[DFT (PBE)] hexagonal close-packed Tc: volume = 14.4 Å³/atom; vs experimental value: volume 14.30 Å³/atom (diffraction)
[DFT (PBEsol)] CoZnTe₂ in R3m, rhombohedral: volume = 25.0 Å³/atom
[DFT (PBEsol)] Ta2GeTe in Imm2, +1.5% biaxial strain in the (010) plane: volume = 19.3 Å³/atom
[PBE+D3(BJ)] BiSbTe₃ in R3m, rhombohedral, +0.75% uniaxial strain along [1-100]: volume = 32.4 Å³/atom